Calculated properties

1. gamma-Ni2SiO4: PBE bulk modulus 197 GPa [measured: bulk modulus 214 GPa (spinel (γ), 298 K, isothermal, K0' set to 4.0, X-ray diffraction)]
2. GaAlS5 in P21, no. 4: a learned potential, on a structure that the potential relaxed and DFT didn't volume of the MLFF-optimized structure without DFT optimization 23.55 Å3/atom, MLIP formation energy (MLIP-relaxed structure, no DFT relaxation) -0.722 eV atom⁻¹, MLIP energy above competing phases (MLIP-relaxed structure, no DFT relaxation) 63 meV atom⁻¹
3. Tl3MnBr5 in C2/m, no. 12: r²SCAN+U+rVV10 heat of formation -1.03 eV atom⁻¹
4. Sc4N2S3 in C2/m, no. 12: r2SCAN heat of formation -2.15 eV atom⁻¹
5. MnFeCo3 in C2/m, no. 12: r2SCAN cell volume per atom 11.6 Å3/atom
6. LiTlS2 in Pna21, no. 33: r²SCANh net spin moment 0.00 μB per atom
7. Ba2SiO3(CO3) in P1, no. 1: r2SCAN heat of formation -2.82 eV atom⁻¹
8. Cs3SeS2 in P2/m: r²SCAN+rVV10 heat of formation -1.16 eV atom⁻¹
9. MgAl2S4 in R-3m, no. 166: PBE calculated smallest valence-to-conduction band separation at the same k-point 2.01 eV [measured: MgAl2S4 (Pnma): band gap 4.14 eV (single crystal, 300 K, optical energy gap)]
10. ThCoSi in I41md, no. 109: r2SCAN calculated energy gap 0.00 eV
11. NaSi2B12O5 in C2/m: a learned potential, on a structure that the potential relaxed and DFT didn't volume of the MLFF-optimized structure without DFT optimization 8.88 Å3/atom, MLIP formation energy (MLIP-relaxed structure, no DFT relaxation) -1.301 eV atom⁻¹, MLIP energy above competing phases (MLIP-relaxed structure, no DFT relaxation) 8 meV atom⁻¹
12. CsNaV2O6 in I4/m, no. 87: r2SCAN heat of formation -2.48 eV atom⁻¹
13. Pt2CrO6 in Pm, no. 6: r²SCAN+U heat of formation -1.17 eV atom⁻¹
14. Li4CaAs2 in P63/mmc, no. 194: HSE06 calculated smallest valence-to-conduction band separation at the same k-point 1.95 eV
15. Ag2HgS2 in C2/m, no. 12: r²SCAN+D4 cell volume per atom 21.1 Å3/atom [measured: Ag2HgS2 (P21/c): volume 20.34 Å³/atom (diffraction)]
16. ZrNb2B6 in P6/mmm, no. 191: PBE heat of formation -0.82 eV atom⁻¹
17. Cs2RbHfF7 in P4/mbm, no. 127: r2SCAN heat of formation -3.53 eV atom⁻¹
18. LiCu3Cl4 in C2: r2SCAN net spin moment 0.00 μB per atom
19. Li2AlGe in F-43m, no. 216: PBE heat of formation -0.15 eV atom⁻¹
20. AuTl5S2 in I4/mcm: r2SCAN density 9.83 g/cm³, signed distance to the hull of all other phases (positive above) 57 meV atom⁻¹, cohesive energy of the solid 2.75 eV atom⁻¹, DOS at EF 0.04 per eV per atom
21. La5Sn3Br in P63/mcm, no. 193: PBE heat of formation -0.97 eV atom⁻¹
22. Zr10Pb3Bi3 in P-62m, no. 189: r2SCAN largest atomic magnetic moment 0.09 Bohr magnetons, saturation magnetisation μ_0M_s 0.02 T, magnitude of the spin polarisation P at the Fermi energy 13 %
23. Ta4Ni5Si3 in Amm2: PBE cell volume per atom 13.1 Å3/atom
24. Pb2In2Sb2Te3 in R-3m: r²SCAN+rVV10 density 6.47 g/cm³, signed distance to the hull of all other phases (positive above) 73 meV atom⁻¹, cohesive energy of the solid 3.02 eV atom⁻¹